DFT results

[r2SCAN+U] grattarolaite (Fe3O3(PO4)) [R3m]: G-modulus = 54 GPa, Young's modulus of elasticity = 145 GPa
[DFT-r2SCAN] Al4SiC4 [Pnma, orthorhombic]: G-modulus = 135 GPa, Young's modulus of elasticity = 324 GPa
[r2SCAN+rVV10] Be(OH)2 [P212121]: G-modulus = 42 GPa, Young's modulus of elasticity = 102 GPa
[DFT-r2SCAN] half-Heusler ScPdSb [F-43m]: G-modulus = 51 GPa, Young's modulus of elasticity = 132 GPa
[DFT-r2SCAN] Ta3Al2C [P4_132, cubic]: G-modulus = 134 GPa, Young's modulus of elasticity = 334 GPa
[DFT-r2SCAN] Li6O(PO4)Cl [F-43m]: G-modulus = 29 GPa, Young's modulus of elasticity = 76 GPa
[DFT-r2SCAN] Ti3Al [P63/mmc]: G-modulus = 65 GPa, Young's modulus of elasticity = 165 GPa [measured: shear modulus 59 GPa, Young's modulus 145 GPa (polycrystal, 298 K, stoichiometric binary)]
[r2SCAN+rVV10] Ho2CTe [R-3m, rhombohedral]: G-modulus = 65 GPa, Young's modulus of elasticity = 160 GPa
[DFT-r2SCAN] Cs2AgAlF6 [R-3m]: G-modulus = 11 GPa, Young's modulus of elasticity = 30 GPa
[DFT-r2SCAN] ZnAlAsS [R3m, rhombohedral]: G-modulus = 40 GPa, Young's modulus of elasticity = 102.2 GPa
[DFT-r2SCAN] Cu2BeGeS4 [I-42m, tetragonal]: G-modulus = 44 GPa, Young's modulus of elasticity = 113 GPa
[r2SCAN+rVV10] half-Heusler LiZnP: G-modulus = 58 GPa, Young's modulus of elasticity = 138 GPa
[DFT-r2SCAN] ZrB [R-3m, rhombohedral]: G-modulus = 92 GPa, Young's modulus of elasticity = 231 GPa
[DFT-r2SCAN] Ca3N2 [C2/m, monoclinic]: G-modulus = 35 GPa, Young's modulus of elasticity = 91 GPa
[DFT-r2SCAN] TiCoPt [Cmcm, orthorhombic]: G-modulus = 76 GPa, Young's modulus of elasticity = 200 GPa
[DFT-r2SCAN] zincblende MgS: G-modulus = 21 GPa, Young's modulus of elasticity = 57 GPa